DFT results

crystal & symmetry & case & measured & theory & remark & result \\
\hline
RuLa3Sb & Pm-3m, no. 221 & - & - & PBEsol+DMFT & - & theoretical VBM–CBM gap 0.00 eV \\
Pd2CaGeSi & I4mm, no. 107 & - & - & r2SCAN+D3(BJ)-ATM & - & enthalpy of formation -0.79 eV atom⁻¹ \\
MgB2GeN4 & I-42m, no. 121 & -2.4% uniaxial strain parallel to [100] & - & r2SCAN & - & frequency of the lowest Γ-point optical mode (negative values denote imaginary frequencies) 323.9 cm⁻¹; average high-frequency dielectric constant 5.038; long-wavelength refractive index n∞ averaged over polarisation directions 2.245 \\
Ba2Pt3 & R-3m & - & - & MACE-MPA-0 (machine-learned potential) & - & frequency of the lowest Γ-point optical mode (negative values denote imaginary frequencies) 41.96 cm⁻¹ \\
Zn2AgLa & R-3m, no. 166 & - & - & PBEsol & - & frequency of the lowest Γ-point optical mode (negative values denote imaginary frequencies) 60.46 cm⁻¹ \\
Ag3SbS2Se2 & C2, no. 5 & - & - & r2SCAN & - & average distance d_avg from Se to the 4 nearest atoms 2.634 angstrom \\
PbSnIn8 & C2/m, no. 12 & ε_biax = -2.4% in the (010) plane & - & r2SCAN & - & volume 26.8 Å³/atom \\
Sr3Al2Se6 & I4/mmm & - & - & r2SCAN & - & N(E) within ~0.4 eV of EF 0.088 states/eV per atom \\
NiTiSi4 & P4/mmm, no. 123 & ε_biax = -1.6% in the (100) plane & - & LDA & - & N(E) within ~0.2 eV of EF 0.362 states/eV per atom \\
AlSc2F9 & P-3m1, no. 164 & - & - & r2SCAN+D3(BJ)-ATM & - & enthalpy of formation -4.13 eV atom⁻¹ \\
LaLuNb2S8 & I-4 & - & - & PBEsol & doubtful & average high-frequency dielectric constant 10.40; long-wavelength refractive index n∞ averaged over polarisation directions 3.224 \\
SnSi5 & Imm2, no. 44 & - & - & GFN1-xTB (tight binding) & - & frequency of the lowest Γ-point optical mode (negative values denote imaginary frequencies) 73.41 cm⁻¹ \\
Tl2LaCsI6 & R3, no. 146 & - & - & r2SCAN & - & volume 52.5 Å³/atom \\
Al4Ti2Lu & I4/mmm, no. 139 & - & - & r2SCAN & - & enthalpy of formation -0.46 eV atom⁻¹ \\
SnPt2S2Te2Se2 & Cm & - & - & HSE06+D3(BJ) & doubtful: it relaxed to a cell whose proportions differ from the given one's by over 8% & volume 21.5 Å³/atom \\
TiCu2Ga & P4/mmm & - & - & LDA & - & enthalpy of formation -0.18 eV atom⁻¹ \\
β-WO3 & Pbcn, no. 60 & +1% strain along the [100] axis, no transverse cell relaxation & unstrained WO3 (P21/c): smallest direct gap 3.5 eV (direct optical gap, photoelectrochemical) & BEEF-vdW & - & theoretical Eg (direct) 1.683 eV \\
AlZnCuPd & P4mm, no. 99 & - & - & SCAN & - & enthalpy of formation -0.54 eV atom⁻¹ \\
CaTaIr2Al & I-4m2 & - & - & PBEsol & - & B0 149 GPa \\
Zn3Ti2Hf & P4/mmm, no. 123 & - & - & vdW-DF3-opt2 & - & enthalpy of formation -0.22 eV atom⁻¹ \\
Al3MnTiHf2 & P6mm, no. 183 & - & - & PET-OMat-S (machine-learned potential) & - & enthalpy of formation -0.29 eV atom⁻¹ \\
titanite-type CaGe2O5 & C2/c & -1% uniaxial strain along [010] & - & PBEsol & - & elastic strain energy 0.856 meV per atom; σ (uniaxial, tension positive) -2.400 GPa \\
ordered In0.2Al0.8As0.2Sb0.8 & R3m, no. 160 & +1.5% strain along the [11-20] axis, no transverse cell relaxation & - & HSE03 & - & theoretical VBM–CBM gap 0.32 eV \\
Mo2NbZrGe2 & P4mm, no. 99 & - & - & LDA & - & N(E) within ~0.2 eV of EF 0.623 states/eV per atom \\
SnCd3Te4 & I-42m, no. 121 & - & - & HSE06 & doubtful & electron band mass 0.26 m₀ \\
MgBe2SeS2 & Cc & +2.4% uniaxial strain along [001] & - & CHGNet 0.3.0+D3(BJ) (machine-learned potential) & - & frequency of the lowest Γ-point optical mode (negative values denote imaginary frequencies) 74.91 cm⁻¹ \\
ZrWSn2Se6S2 & C2/m & - & - & r2SCAN & - & average distance d_avg from S to the 3 nearest atoms 2.549 angstrom; average distance d_avg from Se to the 3 nearest atoms 2.694 angstrom \\
CuPt7 & Fm-3m, no. 225 & - & - & EAM (force field) & without LO-TO splitting & highest-frequency Γ mode without LO–TO splitting 190 cm⁻¹ \\
IrTa2 & I4/mmm, no. 139 & with the lattice vectors of Zr2Ir & - & r2SCAN & - & frequency of the lowest Γ-point optical mode (negative values denote imaginary frequencies) 34.94 cm⁻¹ \\
InAs & P4_2/mnm, no. 136 & - & InAs (F-43m): volume 27.79 Å³/atom (diffraction) & PET-OMAD-S (machine-learned potential) & - & volume 29.9 Å³/atom \\
HgPtTaLi & F-43m, no. 216 & - & - & LDA & - & volume 15.3 Å³/atom \\
AlHgRbF6 & P312, no. 149 & - & - & HSE06 & doubtful: it includes the strain energy of another functional's geometry & enthalpy of formation -2.83 eV atom⁻¹ \\